DFT results

Task: estimate the HSE06@PBE result for RbLiTa2O6 (space group Fm-3m) (at 10 GPa).
Answer: computed band gap 4.09 eV

Q: What does PBE0 give for CaVAsO$_6$ (space group Cm, monoclinic)?
A: The computed band gap is 4.68 eV.

Measurements on Ga3AlN4 (alloy, P63mc) find a band gap of 3.95 eV (film, 106 nm, 300 K, spectroscopic ellipsometry).
Task: estimate the HSE06@PBE result for Ga$_3$AlN$_4$ (space group Pm, monoclinic).
Answer: computed band gap 3.74 eV

Q: What does DFT (PBE) give for Sr$_2$Pt$_5$Cd$_5$ (space group P-6m2, hexagonal)?
A: The computed band gap is 0.00 eV.

Q: What does WC give for Fe$_2$Ir$_3$PdNi$_2$ (space group Pmm2, orthorhombic) (remark: not the ground state)?
A: The computed band gap is 0.00 eV.

Task: estimate the DFT (PBE) result for Lu$_2$ScMg$_9$ (space group P-3m1, trigonal) (cell parameters taken from Lu$_2$ScTl$_9$).
Answer: computed band gap 0.00 eV

Task: estimate the HSE06@PBE result for Rb2KInF6 (space group Fm-3m) (+3.6% biaxial strain in the (001) plane, other dimensions held).
Answer: computed band gap 7.33 eV

Task: estimate the HSE06@PBE result for GeSi$_4$C$_5$ (space group Cm, monoclinic) (uniaxial strain ∥ [010]: -1.5%).
Answer: computed band gap 2.17 eV

Task: estimate the DFT (PBEsol) result for LiMoN$_2$ (space group R-3m, rhombohedral).
Answer: computed band gap 0.00 eV

Task: estimate the DFT (PBE) result for Sr2TiPbO6 (space group P4/mmm).
Answer: computed band gap 0.20 eV

Task: estimate the hybrid DFT (HSE06) result for Sr$_2$ZrTiO$_6$ (space group Amm2, orthorhombic) (initial space group Amm2).
Answer: computed band gap 4.44 eV

Q: What does LDA (VWN) give for BaTaAsO2 (space group P4/mmm)?
A: The computed band gap is 0.00 eV.

Measurements on unstrained CuBiOTe (P4/nmm) find a band gap of 0.4 eV (optical measurement).
Q: What does MS2 give for CuBiOTe (space group P4/nmm, tetragonal) ((001)-plane biaxial strain: +0.5%)?
A: The computed band gap is 0.00 eV.

As measured, unstrained La2O3 (P-3m1) has a band gap of 5.9 eV.
Task: estimate the GW (G0W0@PBE) result for hexagonal La2O3 (space group P-3m1) (+1% uniaxial strain along [11-20]).
Answer: computed band gap 5.12 eV

Q: What does hybrid DFT (HSE06) give for HfZr$_2$TiO$_8$ (space group Cmm2, orthorhombic) ((001)-plane biaxial strain: -3%)?
A: The computed band gap is 4.39 eV.

Measurements on GaN (wurtzite, P63mc) find a band gap of 3.4 eV (optical).
Task: estimate the PBE+D3 result for GaN (space group P6$_3$/mmc, hexagonal).
Answer: computed band gap 1.04 eV